Calculated properties

When ZnTi2GeS6 (space group Pm) is calculated with r²SCAN+rVV10, the density is 3.55 g/cc, the decomposition energy (negative if stable) is 37 meV/atom, the cohesive energy per atom is 4.53 eV atom⁻¹ and the electronic DOS g(EF) is 0.13 per eV per atom. We ran DFT-r2SCAN on Sr6ZrSe8 (space group Fm-3m) and found that its volume is 31.7 A^3/atom. When MnCo4Ir2B5 (space group P-3m1) is calculated with DFT-r2SCAN, the spin-spiral stabilization energy relative to the most stable collinear configuration is 0.0 meV per magnetic atom, the spin-spiral rotation angle per unit length is 0 ° per nm and the canting angle from collinear alignment of the spin spiral's closest spins that rotate relative to each other is 0.00 deg. We ran r²SCAN+rVV10 on GaP3N6 (space group C2/c) and found that its volume is 10.6 A^3/atom. We ran AFQMC on cohesion (against r²SCAN+rVV10) on AgGaTeI2 (space group Cm) and found that its AFQMC correction to E_coh is -0.07 eV atom⁻¹. We ran DFT-r2SCAN on the willemite-II Si3N4(321) surface (space group I-43d) (remark: may be polar) and found that its surface formation energy is 3.08 J m⁻². Experiment gives Si3N4 (phase not stated) a mean surface energy of 1.8 J/m² (clean powder). When NaFe4In2SbO12 (space group R3) is calculated with r²SCAN+U, the formation energy per atom is -1.74 eV atom⁻¹. When ZnSiN2 (space group P4_12_12) is calculated with DFT-r2SCAN, the net magnetization is 0.00 μB per atom. When CaCo3Cu5 (space group P3m1) is calculated with DFT-r2SCAN, the density is 7.38 g/cc, the decomposition energy (negative if stable) is 33 meV/atom and the electronic DOS g(EF) is 0.49 per eV per atom. We ran DFT-HSE06 on CaLu2(NO3)8 (space group I-4) and found that its calculated smallest direct gap is 5.75 eV, its density is 2.14 g/cc and its decomposition energy (negative if stable) is 6 meV/atom. When ordered Ga0.2Al0.8N (space group I-4) is calculated with DFT-r2SCAN, the density is 3.88 g/cc, the decomposition energy (negative if stable) is 20 meV/atom and the cohesive energy per atom is 5.53 eV atom⁻¹. We ran DFT-r2SCAN on Mn2Ga3 (space group P4/mmm) and found that its density is 7.02 g/cc, its decomposition energy (negative if stable) is 16 meV/atom, its cohesive energy per atom is 3.18 eV atom⁻¹ and its electronic DOS g(EF) is 0.44 per eV per atom. We ran r²SCAN+rVV10 on Nb2OTe2 (space group C2/m) and found that its volume is 21.9 A^3/atom. We ran r²SCANh on CuGeO3 (space group Pnma) and found that its volume is 10.6 A^3/atom. Measurements on CuGeO3 (Pmma) find a volume of 11.98 Å³/atom (diffraction). When Cu2Zr2O5 (space group P2_1/c) is calculated with DFT-r2SCAN, the calculated E_gap is 1.28 eV. We ran the RPA on formation and cohesion (on r²SCAN's orbitals) on Ti2NiB3 (space group Cmcm) (remark: from hcp Ti) and found that its RPA energy of formation ΔEf is -0.86 eV atom⁻¹.